{"formula": "ordered CdS₀.₂₅Se₀.₅Te₀.₂₅", "sg": "I4̄2m, #121", "xc": "hybrid DFT (HSE06)", "average volume per atom [A^3/atom]": 29.5}
{"formula": "4Hb-TaS₂", "sg": "P6₃/mmc, #194", "case": "-2.25% biaxial strain in the (11-20) plane", "expt.": "unstrained TaS2 (Fmm2): volume 35.06 Å³/atom (diffraction)", "xc": "HSE06+D3(BJ)", "average volume per atom [A^3/atom]": 17.2}
{"formula": "Ag₆AsPS₈", "sg": "Pm, #6", "case": "-2.4% uniaxial strain along [100]", "xc": "hybrid DFT (HSE06)", "average volume per atom [A^3/atom]": 22.3}
{"formula": "CTe₂", "sg": "Ibam, #72", "xc": "HSE06+D3(BJ)", "average volume per atom [A^3/atom]": 29.8}